Calculated properties

When SrCaNF in R3m is calculated with hybrid DFT (HSE06), the computed least direct gap is 2.94 eV.

When HgSi₂O₄ in F4̄3m is calculated with hybrid DFT (HSE06), the computed least direct gap is 5.04 eV.

We ran hybrid DFT (HSE06) on GeI₂ in Pnma and found that its computed least direct gap is 2.42 eV. In experiments on GeI2 (P-3m1), the band gap is 2.59 eV (optical measurement).

We ran hybrid DFT (HSE06) on GaSn₂Br₅ in P2₁/c and found that its computed least direct gap is 3.05 eV.

We ran hybrid DFT (HSE06) on Th₂(CN₂)N₂ in P3̄m1 and found that its computed least direct gap is 3.14 eV.

When anatase HfO₂ is calculated with hybrid DFT (HSE06), the computed least direct gap is 6.39 eV and the density is 8.29 g/cm³. In experiments on HfO2 (phase not stated), the smallest direct gap is 5.9 eV and the density is 10.2 g/cm³.

When CeThN₂Te in Cmmm is calculated with hybrid DFT (HSE06), the computed least direct gap is 1.62 eV.

We ran r²SCANh on InAlSiO₄ in Pna2₁ and found that its computed least direct gap is 3.50 eV and its density is 3.68 g/cm³.

When Li₂TiTe₃ in C2/m is calculated with hybrid DFT (HSE06), the computed least direct gap is 0.80 eV.

We ran hybrid DFT (HSE06) on NaSbO₂ in C2/c and found that its computed least direct gap is 2.24 eV.

We ran hybrid DFT (HSE06) on K₂TiGeSe₄ in Fddd and found that its computed least direct gap is 2.58 eV.

When Ca₇F₁₂ in P1̄ is calculated with hybrid DFT (HSE06), the computed least direct gap is 1.04 eV.

We ran hybrid DFT (HSE06) on Sm₂Zr₂O₇ in Fd3̄m (remark: 4f levels left out) and found that its computed least direct gap is 4.88 eV.

We ran hybrid DFT (HSE06) on Cs₂ZrAs₂O₆ in P3̄m1 and found that its computed least direct gap is 4.55 eV.

We ran hybrid DFT (HSE06) on CsBa₂Br₄Cl in I4/mcm and found that its computed least direct gap is 5.57 eV.

When BiMg₃Br₃ in Pm3̄m is calculated with hybrid DFT (HSE06), the computed least direct gap is 1.72 eV.